Simulation summary

## ZnGaAsS in R3m, -0.8% biaxial strain in the (0001) plane
PBEsol results
strain-induced change in total energy: 1.755 meV atom⁻¹
mean biaxial stress (tension positive): -1.319 GPa

## TaCo in Pnma
LDA results
density of states within about 0.2 eV of the Fermi energy: 0.680 states/eV per atom

## Hf6CoS2 in P-62m
PBEsol+DMFT results
maximum long-time d-shell magnetic moment in the paramagnetic phase: 0.111 μ_B
largest equal-time local magnetic moment of any d shell: 1.437 μ_B
m*/m_band: 1.045

## RhMnNi2Se8 in C2/m
r²SCAN+rVV10 results
remark: not the ground state
density of states within about 0.4 eV of the Fermi energy: 0.358 states/eV per atom
spin polarization near EF: 7.77 %
largest atomic spin magnetic moment: 3.306 μ_B

## Cs3RhF6 in C2/m
r2SCAN results
lattice parameter a: 11.41 Å
lattice parameter b: 6.524 Å
c-axis length: 6.898 Å
theoretical density: 4.798 g/cm^3
average nearest-neighbor distance: 2.284 Å
lattice parameter β (conventional cell): 123.9 degrees

## Hf4B2GeZn in P-6m2
mBEEF results
density of states within about 0.2 eV of the Fermi energy: 0.582 states/eV per atom

## ordered TaSe0.75S1.25 in Cm, Cm atomic arrangement with 58% mixed pairs
PET-MAD-S 1.6 (machine-learned potential) results
remark: doubtful: it includes the strain energy of another functional's geometry
formation energy from the elements: -1.09 eV/atom

## MoCr4Al in F-43m, under uniaxial strain of +1.5% in the [110] direction
SCAN results
density of states within about 0.2 eV of the Fermi energy: 0.545 states/eV per atom

## HfSn4S8Se2 in C2/m, (001) in-plane biaxial strain of -1.5%
r²SCAN+D3(BJ) results
strain-induced change in total energy: 3.110 meV atom⁻¹
mean biaxial stress (tension positive): -1.388 GPa

## C4H8I4Sn in P-42_1c
r²SCAN+D3(BJ) results
atomic volume: 18.7 Å^3/atom
observed: volume = 19.25 Å³/atom (298 K, diffraction)

## BaCdZn2 in R3m
vdW-DF-cx results
atomic volume: 25.9 Å^3/atom

## HfPdFeGa in F-43m
rMS-RPBEl results
remark: not the ground state
formation energy from the elements: -0.53 eV/atom